Simulation summary

C2/c FeSiO3 clinopyroxene by PET-OMat-S (machine-learned potential) → V/N 12 Å³/atom [experiment: FeSiO3 (Pbca): volume 10.94 Å³/atom (297 K, diffraction)]
cubic SrF2 (110) surface in Fm-3m, #225, 8.2-Å-thick slab by PBEsol → surface energy γ 0.6 J/m² [experiment: SrF2 (fluorite, Fm-3m): surface energy 0.26 J/m² (controlled cleavage)]
C16 Al2Cu (100) surface, 9.1-Å-thick slab by PBE → surface energy γ 1.3 J/m²
3R-MoSe2 in R3m, sheet, 4 layers by PBE+D3(BJ) (remark: doubtful) → E_vac − E_CBM 4.2 eV
InAl2P2As (11-20) surface in P3m1, #156, 8.0-Å-thick slab by RPBE → ionisation energy 5.4 eV
Cu2BiSbS4 in Pmn2_1, #31 by PBE (remark: doubtful: it includes the strain energy of another functional's geometry) → enthalpy of formation -0.3 eV per atom
rutile-type SiO2 by BKS (force field) → V/N 8 Å³/atom [experiment: volume 7.75 Å³/atom (diffraction)]
InGaSe2 in P-3m1, #164 by r2SCAN+D3(BJ) (remark: doubtful: it includes the strain energy of another functional's geometry) → enthalpy of formation -0.6 eV per atom
GeSiO4 (010) surface in P2_1/c, #14, 8.6-Å-thick slab by PBE+D3(BJ) → theoretical lowest direct band-gap energy E_dir 2.914 eV
CdZnO2 in P3m1, #156, N(O) (site 2 of 8), 12.5% N-doped by LDA → theoretical energy of the lowest unoccupied state relative to the highest occupied state 0.000 eV
ZnTe (110) surface, 6.5-Å-thick slab by HSE06 → theoretical electronic band gap 2.5 eV [experiment: bulk ZnTe (F-43m): band gap 2.39 eV (2 K)]
Zr3Se2S4, two-dimensional (2D) nanosheet by HSE03 → theoretical electronic band gap 1.4 eV
CaF2, (010) film, about 7 Å thick, with Cl for the outermost F by HSEsol → theoretical lowest direct band-gap energy E_dir 7.507 eV
galena (PbS) in Fm-3m, #225, (110)-oriented surface, 6.3-Å-thick slab by PBEsol → average nearest-neighbor distance ⟨dNN⟩ 2.866 Å, distance between the top and bottom atomic planes of the slab 3.958 Å, shortest interatomic distance 2.858 Å
KHS (010) surface in P2_1/m, #11, 9.7-Å-thick slab by PBEsol → theoretical electronic band gap 3.1 eV
Tl3Br2I in P-6m2, (11-20) surface, 6.8 Å film by HSE03 → ionisation energy 5.6 eV
Al6O in R-3m, #166, F(O), on 1 of 4 sublattice sites by LDA (remark: doubtful: it includes the strain energy of another functional's geometry) → substitution energy 1.6 eV
ferroelectric LiNbO3 in R3c by LDA → one-third of the trace of the high-frequency dielectric tensor 5.466, direction-averaged n(0) 2.338, optical anisotropy Δn (ne − no) -0.035 [experiment: electronic permittivity 4.5 (single crystal, at 1060 nm, square of refractive index at 1.06 um), refractive index 2.286 (trigonal, at 633 nm), size of the birefringence 0.09 (single crystal, at 589 nm)]
FeIr3 (111) surface in Pm-3m, #221, 8.7-Å-thick slab by PBEsol (remark: doubtful) → near-Fermi-level density of states (DOS, window half-width ≈ 0.2 eV) 1.298 states/eV per atom
ScInGa2O6 in R3, #146 by WC → enthalpy of formation -2.3 eV per atom
ZrGeO4 (010) surface in Cmmm, #65, 6.8-Å-thick slab by PBE → average nearest-neighbor distance ⟨dNN⟩ 1.926 Å, distance between the top and bottom atomic planes of the slab 6.164 Å, shortest interatomic distance 1.848 Å
Pd, Au(Pd), on 1 of 27 sublattice sites by PBEsol (remark: doubtful) → near-Fermi-level density of states (DOS, window half-width ≈ 0.4 eV) 1.525 states/eV per atom
CdMg3Te4 in Pm, #6 by rev-vdW-DF2 (remark: doubtful: it includes the strain energy of another functional's geometry) → enthalpy of formation -0.8 eV per atom
In2GaAs2Sb (010) surface in Cm, #8, 8.6-Å-thick slab by HSE06 → ionisation energy 5.1 eV
ZrMoSe4 in P-6m2, #187, neutral Zr(Mo), 24-atom host supercell by PBE → near-Fermi-level density of states (DOS, window half-width ≈ 0.4 eV) 0.505 states/eV per atom
Zr2S3Se in P3m1, #156 by revTPSS (remark: doubtful) → near-Fermi-level density of states (DOS, window half-width ≈ 0.4 eV) 0.267 states/eV per atom
PbSnSTe in R3m, #160 by GLLB-SC → harmonic mean of the directional hole effective masses 0.161 mₑ
BaSi2 in P6/mmm by PBE (remark: doubtful: it includes the strain energy of another functional's geometry) → enthalpy of formation -0.3 eV per atom [experiment: BaSi2 (Pnma): formation enthalpy -140 kJ/mol (powder, Knudsen effusion vapour pressures)]
SiGe in P21, neutral Ge vacancy (site 5 of 8), 32-atom cell by PBE → theoretical energy of the lowest unoccupied state relative to the highest occupied state 0.000 eV
rock-salt BaO (110) surface in Fm-3m, #225, 11.7-Å-thick slab by HSE06@PBE → theoretical electronic band gap 2.8 eV [experiment: bulk BaO (NaCl structure, Fm-3m): band gap 3.98 eV (2 K, direct, at X)]
Li2ClF (110) surface in P4/mmm, #123, 11.8-Å-thick slab by AM05 → surface energy γ -0.1 J/m²
ilmenite-type ZnSnO3 (0001) surface, 9.5-Å-thick slab by PBEsol (remark: doubtful: it includes the strain energy of another functional's geometry) → surface energy γ 0.5 J/m²